Simulation summary

- In₃SSeTe (Cm), ε_biax = +2% in the (100) plane: HSE (remark: doubtful: the step to a band edge, which was taken from another method's bands, may not hold here) calculated E$_{g}$ (direct) 0.993 eV
- yttrium scandium indium nitride (Y$_{2}$ScInN$_{4}$) (Pmmm, No. 47), under +4.5% shear between [100] and [010]: r2SCANh calculated E$_{g}$ (direct) 1.591 eV
- GaAlSb2 (P3m1), -4.5% biaxial strain in the (11-20) plane, other dimensions held: PBE0 calculated E$_{g}$ (direct) 1.314 eV
- CsKCl2 (R-3m), at 2 GPa: HSE06@PBE calculated E$_{g}$ (direct) 6.635 eV
- InB$_{2}$N$_{3}$, 2D form, ε$_{yy}$ = +3%, other strain components zero, y in-plane and ⊥ shortest lattice vector: HSE calculated E$_{g}$ (direct) 4.267 eV
- lanthanum yttrium aluminum oxide (La$_{2}$YAl$_{3}$O$_{9}$) (Cmmm, No. 65): PBE0@PBE calculated E$_{g}$ (direct) 5.989 eV
- Ga$_{7}$P$_{6}$As (Imm2, No. 44), +2% strain along the [100] axis, no transverse cell relaxation: GGA-PBE calculated E$_{g}$ (direct) 1.154 eV
- Cs4HgCdTe2 (R-3m), +2% biaxial strain in the (0001) plane, other dimensions held: HSE06@PBE calculated E$_{g}$ (direct) 2.369 eV
- Sc2InAl2N5 (Immm): PW91 calculated E$_{g}$ (direct) 1.626 eV
- Na2TaNbO6 (R3), -1.5% biaxial strain in the (0001) plane: r²SCAN calculated E$_{g}$ (direct) 3.399 eV
- indium aluminum oxide (InAlO$_{3}$) (R32, No. 155): PBEsol+D3(BJ) calculated E$_{g}$ (direct) 2.800 eV
- BiSbTe$_{3}$, 2D form: GGA-PBEsol calculated E$_{g}$ (direct) 1.029 eV
- GeSiS4 (I-4), -1% biaxial strain in the (001) plane: HSE06@PBE calculated E$_{g}$ (direct) 3.704 eV
- Mo$_{2}$SeS$_{3}$, 2D form: HSE06@PBE calculated E$_{g}$ (direct) 2.308 eV
- HfSnS2Se2 (P3m1): GW (G0W0 from PBE) calculated E$_{g}$ (direct) 2.005 eV
- gallium aluminum nitride (GaAlN$_{2}$) (P3m1, No. 156), -0.5% biaxial strain parallel to (0001): GGA-PBE calculated E$_{g}$ (direct) 2.466 eV
- aluminum sulfide (Al$_{2}$S$_{3}$) (Cc, No. 9), at the lattice parameters of Ga$_{2}$S$_{3}$: r2SCAN+rVV10 calculated E$_{g}$ (direct) 3.464 eV; vs experimental value: unstrained Al2S3 (α, P61): band gap 4.1 eV (300 K)
- alpha-GeTe (R3m), +1% biaxial strain in the (0001) plane: LDA calculated E$_{g}$ (direct) 0.472 eV
- HfSi$_{2}$N$_{4}$ (Pm, No. 6), at the lattice parameters of GeSi$_{2}$N$_{4}$: HSE06@PBE calculated E$_{g}$ (direct) 3.412 eV
- h-BN (P63/mmc), +2.25% shear strain between [1-100] and [11-20]: PBE0@PBE calculated E$_{g}$ (direct) 5.549 eV; vs experimental value: BN (hexagonal layered, P63/mmc): smallest direct gap 6.36 eV (film, 300 K, photocurrent excitation spectroscopy)
- Al4Sb3As (Amm2): HSE calculated E$_{g}$ (direct) 1.024 eV
- cinnabar (HgS) (P3121): PBE+SOC calculated E$_{g}$ (direct) 1.098 eV; vs experimental value: band gap 2.0 eV (α (cinnabar, hexagonal))
- indium gallium aluminum nitride (InGa$_{4}$AlN$_{6}$) (Cm, No. 8), -1% biaxial strain parallel to (010): HSE06@PBE calculated E$_{g}$ (direct) 2.929 eV
- scandium tantalum chloride (ScTaCl$_{8}$) (P2, No. 3), under +6.75% shear between [010] and [100]: r2SCANh calculated E$_{g}$ (direct) 3.125 eV
- tetragonal Ag$_{2}$HgI$_{4}$: HSE06@PBE calculated E$_{g}$ (direct) 2.167 eV; vs experimental value: Ag2HgI4 (I-4): band gap 2.45 eV (nanostructure, diffuse reflectance)
- PbCdSeTe (P3m1, No. 156): HSE06@PBE calculated E$_{g}$ (direct) 1.483 eV
- lead titanium oxide (PbTiO$_{3}$) (R3m, No. 160): GGA-PBE calculated E$_{g}$ (direct) 2.558 eV
- Cs$_{2}$SiF$_{6}$ (Fm$\bar{3}$m, No. 225), at the lattice parameters of Tl$_{2}$SiF$_{6}$: rev-vdW-DF2 calculated E$_{g}$ (direct) 7.838 eV
- sodium lanthanum sulfide (NaLaS$_{2}$) (R$\bar{3}$m, No. 166), under an applied pressure of 4.5 GPa: GW (G0W0 from PBE) calculated E$_{g}$ (direct) 3.764 eV
- rutile HfO$_{2}$ (P4$_{2}$/mnm, No. 136): GGA-PBEsol calculated E$_{g}$ (direct) 3.958 eV; vs experimental value: HfO2 (monoclinic, P21/c): smallest direct gap 5.61 eV (powder, 300 K, diffuse reflectance)
- mercury cadmium sulfide (HgCd$_{3}$S$_{4}$) (P3m1, No. 156), at the lattice parameters of HgZn$_{3}$S$_{4}$: HSE06@PBE calculated E$_{g}$ (direct) 1.799 eV
- hexagonal ZnS: AM05 calculated E$_{g}$ (direct) 2.270 eV; vs experimental value: band gap 3.91 eV (2H, 2 K, gap at Gamma)